Simulation summary

A two-dimensional (2D) nanosheet of Sb₂Se₂Te was studied in LDA, where its calculated band gap equals 0.78 eV.

ordered Ge₀.₅Si₀.₅O₂ [C2] was studied in LDA, where its calculated E_g^dir equals 3.931 eV.

Within HSE06@PBE, ordered Cd₀.₅Zn₀.₅Te [P4̄m2] (-1.6% uniaxial strain parallel to [001]) is found to have a calculated E_g^dir of 1.492 eV.

Within PBEsol, α-germanium monotelluride [R3m] ((112̄0) in-plane biaxial strain of +1.6%, no out-of-plane cell relaxation) is found to have a lowest zone-centre optic mode frequency (negative when imaginary) of 78.74 cm⁻¹.

Within RPBE, Ti2N2O [Cmc21] is found to have a formation enthalpy of -1.72 eV/atom.

W₃Al [Immm] (+1.2% uniaxial strain parallel to [001]) was studied in EAM (force field), where its volume per atom equals 16.6 Å3/atom.

WCo3PtNi3 [P-4m2] (+2% uniaxial strain along [110], other dimensions held) was studied in PBEsol, where its magnetic moment per atom equals 0.41 μB/atom.

Within PBEsol, CoPdCu [P3̄m1] ((0001)-plane biaxial strain: +0.75%) is found to have an a-axis length of 2.630 Å, a unit-cell parameter c of 12.47 Å, a mass per unit volume of 10.18 g/cm3, an average nearest-neighbour interatomic distance of 2.551 Å, a shortest Cu nearest-neighbour distance of 2.498 Å and a longest Cu–neighbour distance in the first coordination sphere of 2.633 Å.

In experiments on GeBi2Te4 (R-3m), the formation enthalpy is -149.8 kJ/mol (powder, 298 K, EMF of concentration cells). Within PBEsol, GeBi2Te4 [I-4m2] (remark: doubtful: it includes the strain energy of another functional's geometry) is found to have a formation enthalpy of -0.03 eV/atom.

ordered GaTe₀.₁₂₅Se₀.₈₇₅ [P3m1] (+1% uniaxial strain parallel to [112̄0]) was studied in PET-OMat-S+D3(BJ) (machine-learned potential), where its volume per atom equals 25.3 Å3/atom.

As measured, unstrained Pr2CuO4 (I4/mmm) has a = 3.962, c = 12.214 Å (diffraction). Within PBE, T′-praseodymium cuprate [I4/mmm] ((001)-plane biaxial strain: -1%) is found to have an a-axis length of 3.931 Å, a unit-cell parameter c of 11.99 Å, a mass per unit volume of 7.337 g/cm3, an average nearest-neighbour interatomic distance of 2.175 Å, a shortest Cu nearest-neighbour distance of 1.965 Å and a longest Cu–neighbour distance in the first coordination sphere of 1.965 Å.

Li₂SrGeS₄ [I4̄2m] ((001) in-plane biaxial strain of +1.6%, no out-of-plane cell relaxation) was studied in LDA (remark: without LO-TO splitting), where its highest optical phonon frequency at Γ equals 385 cm⁻¹.

SrCo₉P₅ [P6₃/mmc] was studied in PBE, where its highest spin moment of any atom equals 0.000 Bohr magnetons.

LiBiTiSnO6 [R3] (+2.25% uniaxial strain along [11-20], other dimensions held) was studied in HSEsol, where its calculated band gap equals 3.43 eV.

Within PBEsol, Y₂MnFeO₆ [P6̄m2] (remark: not the ground state) is found to have a formation enthalpy of -2.55 eV/atom.

Within PBEsol, Nb₂O₅ (niobia) [Pmmn] (+2% uniaxial strain parallel to [001]) is found to have a lowest zone-centre optic mode frequency (negative when imaginary) of 39.04 cm⁻¹.

Within r2SCAN, VMn2Sn [Fm-3m] (remark: doubtful) is found to have a density of states N(E) averaged over approximately E_F ± 0.2 eV of 0.203 states/eV per atom, a ⟨v_F⟩ of 4.630 10⁵ m/s, a DOS spin polarization near E_F of 61.97 %, a Hill shear modulus of 41.71 GPa, an aggregate Young's modulus Y (VRH) of 109.5 GPa and an elastic stiffness c11 of 115.8 GPa.

Within PET-OMat-S (machine-learned potential), ordered FeGe₀.₂₅Si₀.₇₅ [R3] ((0001)-plane biaxial strain: +2%) is found to have a volume per atom of 11.7 Å3/atom.

Within GFN1-xTB (tight binding), SiGe [P-6m2] is found to have a lowest zone-centre optic mode frequency (negative when imaginary) of 62.49 cm⁻¹.

Within MACE-MPA-0 (machine-learned potential), Ga₃ScO₆ [R3] (remark: without LO-TO splitting) is found to have a highest optical phonon frequency at Γ of 637 cm⁻¹.

Within PBE, Li₂CaGeO₄ (lithium calcium germanate) [I4̄2m] is found to have a CBM effective mass of 0.47 m₀.

RuPtS₄ [Cmmm] (pressurized to 6 GPa) was studied in PBEsol, where its longest Ru–neighbour distance in the first coordination sphere equals 2.307 Å and its volumetric change equals -3.763 %.

Experimentally, SnTiO3 (R-3) has a band gap of 1.82 eV (powder, diffuse reflectance). Within PBE, ilmenite SnTiO₃ is found to have a calculated band gap of 1.15 eV.

Within PBEsol, Cr3Fe3GaBi [Pm] (-3% uniaxial strain along [100]) (remark: doubtful) is found to have a longest Fe–neighbour distance in the first coordination sphere of 3.243 Å and an average strain perpendicular to the loading direction of 2.031 %.